DFT results

Q: What does DFT-r2SCAN give for CoNi2CuSn4 (P3m1) (+2.25% shear strain between [0001] and [11-20])?
A: The average nearest-neighbor distance ⟨dNN⟩ is 2.544 Å, the d_min(Ni–first shell) is 2.506 Å and the maximum first-shell Ni–neighbour separation r_max is 2.648 Å.

Task: estimate the DFT-r2SCAN result for Al3As5In4Sb2 (R3m).
Answer: volume 27.9 Å³/atom

Task: estimate the sX-LDA result for F6MnNi (R-3).
Answer: me* 2.66 mₑ

Task: estimate the DFT-PBEsol result for lithium aluminum disulfide (R3m).
Answer: incompressibility 64 GPa

Q: What does rev-vdW-DF2 give for Ga4SSeTe2 (Pm) (uniaxial strain ε = -1% along [010])?
A: The strain energy is 0.648 meV per atom and the uniaxial stress σ (positive in tension) is -0.703 GPa.

Task: estimate the WC result for AlLi2 (Cmcm).
Answer: electronic DOS in a window of about ±0.2 eV centered on the Fermi energy 0.380 states/eV per atom

Q: What does PET-OMat-S+D3(BJ) (machine-learned potential) give for C6H6BIO2 (P-1)?
A: The volume is 11.7 Å³/atom.
As measured, C6H6BIO2 (P-1) has a volume of 12.37 Å³/atom (193 K, diffraction).

Task: estimate the DFT (LDA) result for AsIn2P (Imm2) (remark: doubtful: it includes the strain energy of another functional's geometry).
Answer: total energy with respect to the P4/nmm-ordered phase 1.479 meV per atom

Task: estimate the DFT-PBEsol result for Sn2Sr3Zn2 (Immm) (+3% equibiaxial strain in (001)).
Answer: electronic DOS in a window of about ±0.2 eV centered on the Fermi energy 0.387 states/eV per atom, strain energy 12.05 meV per atom and ⟨σ∥⟩ (tension positive) 2.204 GPa

Q: What does EAM (force field) give for MgNi7 (Fm-3m) (+1% equibiaxial strain in (001))?
A: The strain energy is 0.744 meV per atom and the ⟨σ∥⟩ (tension positive) is 0.898 GPa.

Task: estimate the HSE06+D3 result for Cl2Sr2Te (R-3m).
Answer: volume 34.3 Å³/atom

Task: estimate the MACE-MPA-0 (machine-learned potential) result for GeNi2SiTa2 (Pmc21).
Answer: lowest ω_opt(Γ) (< 0 if imaginary) 57.24 1/cm

Task: estimate the DFT-PBEsol result for AgAu4Pt2Ru (R-3m).
Answer: magnetization M 0.22 Bohr magnetons per atom

Q: What does DFT (LDA) give for GeMnRhRu (F-43m) (-2% equibiaxial strain in (001))?
A: The atomic orbital magnetic moment (most magnetic element) is 0.043 μ_B, the strain energy is 10.31 meV per atom and the ⟨σ∥⟩ (tension positive) is -5.873 GPa.

Task: estimate the MACE-MPA-0 (machine-learned potential) result for AgAlTiO4 (I-4).
Answer: incompressibility 40 GPa

Q: What does DFT-HSE06 give for SrHOBr (P63mc)?
A: The me* is 0.35 mₑ.